LiSbS$_2$ (P4/mmm)
functional: r2SCAN
mean atomic volume: 19.9 Å3/atom

Ge3Si (P3m1), +5.4% shear strain between [1-100] and [0001]
functional: PBE
frequency of the lowest Γ-point optical mode (negative values denote imaginary frequencies): 62.25 cm-1

Ge$_2$SiC (R3m), under 4 GPa pressure
functional: revTPSS
calculated energy gap: 0.00 eV

Pb3HfTi2O9 (Cm)
functional: r2SCAN
remark: without LO-TO splitting
highest phonon wavenumber at q = 0 (without LO–TO splitting): 818 cm-1

D019 V$_3$Sn, under 2 GPa pressure
functional: r2SCAN
volume change: -1.284 %

Sc2InGaO6 (R3)
functional: SCAN
calculated energy gap: 4.39 eV

Li2ScFeF7 (Imma)
functional: r2SCAN
magnetic moment: 0.00 Bohr magnetons per atom

Co$_2$NiCu$_2$ (Imm2), +0.5% (010) biaxial strain
functional: PBEsol
mean atomic volume: 10.8 Å3/atom

GeSi2 (I-4m2), +1% biaxial strain in the (001) plane
functional: LDA
mean atomic volume: 20.9 Å3/atom

LaI2 (I4/mmm)
functional: PBE+D3
electronic density of states near the Fermi level (within about 0.2 eV): 0.394 states/eV per atom
⟨v$_F$⟩: 4.416 10⁵ m/s

Fe$_2$HfSi$_2$ (Pbcm), -4.5% (100) biaxial strain
functional: MACE-MPA-0 (machine-learned potential)
ΔE vs. the undeformed cell: 73.32 meV/atom
mean in-plane normal stress in the tension-positive convention: -22.58 GPa

Au$_2$In (P6$_3$/mmc)
functional: PBE+SOC
calculated energy gap: 0.00 eV

CuAu-ordered CuInS$_2$
functional: PET-OMAD-S (machine-learned potential)
frequency of the lowest Γ-point optical mode (negative values denote imaginary frequencies): 60.81 cm-1

wurtzite GaAs (P63mc), -2.4% uniaxial strain along [1-100]
functional: LDA
mean atomic volume: 21.8 Å3/atom
experiment: unstrained GaAs (F-43m): volume 22.59 Å³/atom (diffraction)

NiCu (P$\bar{6}$m2)
functional: PBE
mean atomic volume: 11.3 Å3/atom

2H-WSe$_2$, uniaxial [0001] strain of -4.5%
functional: PBE+D3(BJ)
mean atomic volume: 19.1 Å3/atom
experiment: unstrained WSe2 (P63/mmc): volume 20.15 Å³/atom (diffraction)